DFT results

We ran r2SCAN+D3(BJ) on trigonal Ga4S2SeTe (space group P3m1) and found that its single-crystal elastic constant C13 is 10.01 GPa, its single-crystal elastic constant C33 is 32.33 GPa, its single-crystal elastic constant C44 is 9.74 GPa and its Poisson's ratio (Hill) is 0.236.
We ran PET-MAD-S 1.6 (machine-learned potential) on Cs2HgGeBr6 (space group P4/mmm) (remark: without LO-TO splitting) and found that its maximum zone-center phonon frequency (no LO-TO splitting) is 162 cm^-1.
We ran LDA on trigonal Pb3Si2Sn3 (space group P3m1) and found that its D(E) averaged from about 0.2 eV below to about 0.2 eV above EF is 0.149 states/eV per atom.
We ran GFN1-xTB (tight binding) on orthorhombic Mo2NbS8W (space group Pmm2) and found that its cell volume per atom is 17.1 Å^3/atom.
When tetragonal Ga2NP (space group P-4m2) (at 2 GPa) is calculated with PET-MAD-S 1.6 (machine-learned potential) (remark: without LO-TO splitting), the maximum zone-center phonon frequency (no LO-TO splitting) is 523 cm^-1.
As measured, S2W (hexagonal, P63/mmc) has a density of 7.55 g/cm³ (x-ray). We ran PBE+D3(BJ) on orthorhombic S2W (space group Pmn21) and found that its crystal density is 7.726 g/cc, its mean NN distance is 2.413 Å, its lattice parameter a is 3.197 Å, its unit-cell parameter b is 5.685 Å, its unit cell dimension c is 11.73 Å and its average of the 3 shortest interatomic distances from the S site is 2.435 Å.
When hexagonal HfN2Nb (space group P-6m2) (at 5 GPa) is calculated with PBEsol, the volume change is -1.550 %.
When Pb2HfZrO6 (space group I4mm) is calculated with r2SCAN, the cell volume per atom is 14.4 Å^3/atom.
We ran GFN1-xTB (tight binding) on ZrWS4 (space group P2/m) (remark: doubtful: it relaxed to a cell whose proportions differ from the given one's by over 8%) and found that its D(E) averaged from about 0.2 eV below to about 0.2 eV above EF is 0.923 states/eV per atom.
When AgCuCl2 (space group R-3m) (at 16 GPa) is calculated with r2SCAN, the calculated lowest direct bandgap is 1.145 eV.
We ran PBE on tetragonal Co6NbTa (space group P4/mmm) (+5.4% shear strain between [110] and [001]) and found that its calculated Eg is 0.00 eV.
When unstrained V5B2Si (I4/mcm) is measured, the volume is 11.38 Å³/atom (diffraction). When V5B2Si (space group I4/mcm) (+2.4% uniaxial strain along [100]) is calculated with PET-OMat-S (machine-learned potential), the cell volume per atom is 11.4 Å^3/atom.
When tetragonal Al2LaO6Y (space group P4/mmm) is calculated with r2SCAN, the harmonic mean of the directional hole effective masses is 0.831 m₀.
We ran PBE on orthorhombic Al3La2O9Y (space group Cmmm) (+1.2% biaxial strain in the (001) plane) and found that its lattice parameter a is 5.412 Å, its unit-cell parameter b is 16.22 Å, its unit cell dimension c is 3.746 Å, its crystal density is 5.977 g/cc, its mean NN distance is 2.048 Å and its minimum distance from La to its nearest neighbors is 2.681 Å.
When rhombohedral SeTeZn2 (space group R3m) is calculated with PBE, the cell volume per atom is 26.8 Å^3/atom.
When triclinic CoFeLa2O6 (space group P-1) (+1.5% uniaxial strain along [100]) is calculated with PBEsol, the cell volume per atom is 11.2 Å^3/atom.
When PbSnSe2 (space group R-3m) is calculated with HSE06@PBE (remark: doubtful: the step to a band edge, which was taken from another method's bands, may not hold here), the calculated Eg is 0.00 eV.
In the lab, MnWO4 (P2/c) shows a volume of 11.58 Å³/atom (diffraction). When MnWO4 (space group P2/c) is calculated with PBEsol, the cell volume per atom is 11.3 Å^3/atom.
When Ir2LaSi2 (P4/nmm) is measured, a = 4.187, c = 9.938 Å (powder XRD). When CaBe2Ge2-type Ir2LaSi2 is calculated with PBEsol, the lattice parameter a is 4.174 Å, the unit cell dimension c is 9.919 Å, the crystal density is 11.14 g/cc, the mean NN distance is 2.584 Å, the minimum distance from La to its nearest neighbors is 3.173 Å and the maximum first-shell bond length around lanthanum is 3.286 Å.
When tetragonal CaCdS8Zn6 (space group P-42m) is calculated with HSE06@PBE, the calculated lowest direct bandgap is 2.897 eV.
We ran PBE on monoclinic Au2CuIn3Sn6 (space group Cm) and found that its D(E) averaged from about 0.4 eV below to about 0.4 eV above EF is 0.446 states/eV per atom.
We ran PET-MAD-S 1.6 (machine-learned potential) on rhombohedral GeN8Si4Zr (space group R3m) and found that its cell volume per atom is 9.5 Å^3/atom.
When tetragonal AgSb3Ta2 (space group P-4m2) is calculated with PET-OMat-S (machine-learned potential), the bulk modulus B is 119 GPa.
Experimentally, unstrained Br6K2Se (Fm-3m) has a volume of 30.91 Å³/atom (diffraction). When cubic Br6K2Se (space group Fm-3m) (-0.5% biaxial strain in the (001) plane) is calculated with PBEsol, the cell volume per atom is 30.7 Å^3/atom.
We ran MACE-MPA-0 (machine-learned potential) on orthorhombic Hf2N4TiZr (space group Pmm2) and found that its formation energy is -1.77 eV atom⁻¹.
We ran PET-OMat-S (machine-learned potential) on Hf3NiSi4 (space group Pm) (remark: without LO-TO splitting) and found that its maximum zone-center phonon frequency (no LO-TO splitting) is 417 cm^-1.
When hexagonal Nb2SSe3 (space group P-6m2) is calculated with PBE (remark: doubtful: it includes the strain energy of another functional's geometry), the formation energy is -0.91 eV atom⁻¹.
We ran PBE+U on RbMnInF6 (space group Imma) and found that its formation energy is -2.95 eV atom⁻¹.
In the lab, unstrained CdTe (wurtzite, P63mc) shows a = 4.57, c = 7.47 Å (298 K) and a density of 5.9 g/cm³ (300 K). We ran PBEsol on hexagonal CdTe (space group P63mc) (+1.5% uniaxial strain along [1-100]) and found that its lattice parameter a is 4.613 Å, its unit cell dimension c is 7.470 Å, its crystal density is 5.856 g/cc, its mean NN distance is 2.804 Å, its minimum distance from Te to its nearest neighbors is 2.804 Å and its maximum first-shell bond length around tellurium is 2.812 Å.
When orthorhombic FeMgO2 (space group Pmmm) (+1% biaxial strain in the (001) plane, other dimensions held) is calculated with r2SCAN, the net spin moment is 0.00 Bohr magnetons per atom.
When LiBSe2 (space group P3m1) is calculated with LDA, the single-crystal elastic constant C11 is 78.94 GPa, the single-crystal elastic constant C12 is 72.33 GPa, the single-crystal elastic constant C13 is 20.80 GPa, the single-crystal elastic constant C33 is 104.1 GPa and the single-crystal elastic constant C44 is 8.53 GPa.
When Y2RhZn (space group P4/mmm) (+3% biaxial strain in the (001) plane, other dimensions held) is calculated with PBEsol, the D(E) averaged from about 0.2 eV below to about 0.2 eV above EF is 0.763 states/eV per atom.